Simulation summary

crystal & space group & system & measured & functional & remark & result \\
\hline
CaGa2S2Se2 & Cccm & - & - & DFT (r2SCAN) & - & E_form -1.2 eV atom⁻¹ \\
Nb2GaC & R-3m & - & - & vdW-DF2 & - & average DOS within approximately ±0.2 eV of the Fermi level 0.503 states/eV per atom; ⟨vF⟩ 4.392 10⁵ m/s; ΔE relative to R3m 61.20 meV per atom \\
AuCo2Zr2 & #71 & - & - & hybrid DFT (HSE06) & doubtful: it relaxed to a cell whose proportions differ from the given one's by over 8% & E_form -0.3 eV atom⁻¹ \\
AuPd7 & #225 & - & - & DFT (PBEsol) & - & bulk modulus 201 GPa \\
Pt2TiSe5Te & #8 & - & - & rVV10 & - & bulk modulus 37 GPa \\
AlIn2PSb2 & #8 & - & - & mTASK & - & effective mass of electrons 0.10 m_e \\
Y2AsSe & Pmmn & on the lattice of La2AsSe & - & DFT-LDA & - & calculated Eg 0.0 eV \\
tetragonal hafnium dioxide & - & under uniaxial strain of +2% in the [110] direction & unstrained HfO2 (P21/c): volume = 11.53 Å³/atom (diffraction) & DFT (r2SCAN) & - & V/N 11 Å3/atom \\
AuLiTe & #216 & - & - & DFT-LDA & - & E_form -0.6 eV atom⁻¹ \\
CdPbSSe & #186 & - & - & PET-OMat-S (machine-learned potential) & - & E_form -0.5 eV atom⁻¹ \\
BaCaPtGa & R3m & - & - & hybrid DFT (HSE06) & - & average DOS within approximately ±0.2 eV of the Fermi level 0.760 states/eV per atom \\
GaMn2Cr & #225 & biaxially strained by +2.4% in the (001) plane & - & SOGGA & doubtful & V/N 12 Å3/atom \\
Tl4SbPBi2 & I-4 & on the lattice of In4SbPBi2 & - & DFT (PBEsol) & without LO-TO splitting & highest Γ-point phonon frequency 282 cm-1 \\
VRh & P4/mmm & - & - & DFT (PBEsol) & - & bulk modulus 259 GPa \\
WH & P63/mmc & -1.5% biaxial strain in the (0001) plane & - & DFT (r2SCAN) & - & average DOS within approximately ±0.2 eV of the Fermi level 0.326 states/eV per atom; ⟨vF⟩ 4.983 10⁵ m/s; E(ε) − E(0) 7.419 meV per atom; mean biaxial stress (tension positive) -8.992 GPa \\
PtV2Si2 & #71 & constrained to the V2NiSi2 lattice & - & DFT (r2SCAN) & - & average DOS within approximately ±0.2 eV of the Fermi level 0.478 states/eV per atom \\